formula, symmetry, case, experimental value, method, remark, result
Pt3SnS8, "C2/m, no. 12", -, -, MACE-MPA-0 (machine-learned potential), doubtful: it includes the strain energy of another functional's geometry, E_form -0.34 eV/atom
CoPd2HfSi4, "Pm, no. 6", -, -, DFT (LDA), doubtful: it includes the strain energy of another functional's geometry, E_form -0.56 eV/atom
InCuPdTi, "F-43m, no. 216", -, -, vdW-DF-cx, -, electronic DOS in a window of about ±0.2 eV centered on the Fermi energy 0.506 states/eV per atom; mean Fermi velocity ⟨vF⟩ 3.385 10⁵ m/s
V3Nb5, P4/mmm, -, -, PET-OMat-S (machine-learned potential), -, lowest optical phonon frequency at Γ (imaginary shown as negative) -37.64 cm⁻¹
GaAu4Ca2Ge3, "P-4m2, no. 115", at 4 GPa, -, AM05, -, calculated bandgap energy 0.00 eV
SrTa4O11, P6322, at 12 GPa, -, DFT-HSE06, -, ΔV/V -5.756 %
CrNb3C2N2, "P3m1, no. 156", -, -, DFT-PBEsol, -, average volume per atom 10.2 Å3/atom
COS, R3m, at 1.5 GPa, -, rVV10, -, average volume per atom 17.9 Å3/atom
Zn6Mg2Sr, "Immm, no. 71", -, -, DFT-PBEsol, -, calculated bandgap energy 0.00 eV
Ru5NiAl6, Cmmm, -, -, DFT-r2SCAN, -, average volume per atom 13.0 Å3/atom
AlGaTl3Sb5, "Imm2, no. 44", on the lattice of In3GaAlSb5, -, DFT-r2SCAN, -, average nearest-neighbour interatomic distance 2.738 Å; average Tl-site bond length (4 nearest neighbors) 2.836 Å
SnGa2ZnO6, "R3, no. 146", +2% uniaxial strain along [11-20], -, DFT-PBEsol, -, average volume per atom 10.6 Å3/atom
Pd9Mn2Zr, "P4/mmm, no. 123", +1.2% uniaxial strain along [100], -, DFT-PBEsol, -, cell length c 11.57 Å; volumetric mass density 10.83 g/cm3; average nearest-neighbour interatomic distance 2.722 Å; d_min(Pd–first shell) 2.689 Å; d_max from Pd to its first coordination shell 2.801 Å; average lateral strain -0.450 %
C7H3F2N, P21/m, at 3 GPa, "C7H3F2N (P21/m) at ambient pressure: volume = 11.80 Å³/atom (172 K, diffraction)", r2SCAN+D3(BJ), -, average volume per atom 9.7 Å3/atom
Ga3As2Sb, "P-3m1, no. 164", on the lattice of In3As2Sb, -, DFT-PBEsol, -, electronic DOS in a window of about ±0.2 eV centered on the Fermi energy 0.512 states/eV per atom
elemental nitrogen, "C2221, no. 20", at 2 GPa, -, rev-vdW-DF2, -, median photon energy hν for optical transitions 10.45 eV
AlGeTaO6, "P42nm, no. 102", -, -, DFT-PBEsol, -, average volume per atom 10.0 Å3/atom
α-quartz silicon(IV) oxide, -, -, "SiO2 (amorphous): electron mass = 0.5 m_e (film, tunnelling effective mass, thermally grown thin oxide, Fowler-Nordheim tunnelling)", DFT-HSE06, -, effective mass of electrons 0.51 m_0
Cu3Au2YO6, "C2/m, no. 12", -, -, DFT-HSE06, -, calculated direct band gap 1.550 eV
Zn7HgSe7Te, P3m1, -, -, DFT-HSE06, -, E_form -0.74 eV/atom
VZrHfSe6, "P3m1, no. 156", -, -, LAK, -, magnetic moment per atom 0.22 μB/atom
MoSbF6, R-3, on the lattice of MoBiF6, -, DFT-r2SCAN, -, average nearest-neighbour interatomic distance 2.082 Å; average Sb-site bond length (6 nearest neighbors) 2.199 Å
In3Te4, C2/m, -, -, DFT-HSE06, doubtful: it includes the strain energy of another functional's geometry, E_form -0.33 eV/atom
monoclinic hafnium(IV) oxide, -, -1.5% biaxial strain in the (001) plane, "unstrained HfO2 (monoclinic, P21/c): smallest direct gap = 5.61 eV (powder, 300 K, diffuse reflectance)", GW (G0W0@PBE), -, calculated direct band gap 5.762 eV
Zn2CdMgO4, "I-4m2, no. 119", -, -, DFT-HSE06, -, calculated direct band gap 3.604 eV
Pd3Mn3Fe, "Cm, no. 8", -, -, DFT-PBEsol, not the ground state, average Mn-site bond length (12 nearest neighbors) 2.713 Å
Ca2SrN2, "P-3m1, no. 164", -, -, DFT-PBEsol, -, effective mass of electrons 0.26 m_0
Zn3MgSTe3, "R3m, no. 160", -, -, DFT-PBEsol, -, lowest optical phonon frequency at Γ (imaginary shown as negative) 28.77 cm⁻¹
RuPbO3, "Pnma, no. 62", at 4 GPa, -, DFT-HSE06, doubtful: the cell isn't fully relaxed, calculated bandgap energy 0.00 eV
NaCl-type neptunium monoantimonide, -, -, -, optB88-vdW, -, magnetic moment per atom 1.99 μB/atom
Fe3Ge, "Fm-3m, no. 225", +1.5% uniaxial strain along [111], -, DFT-PBEsol, -, calculated bandgap energy 0.00 eV
C6H6N2OTe2, "P21, no. 4", -, -, DFT (LDA), doubtful, effective mass of electrons 8.52 m_0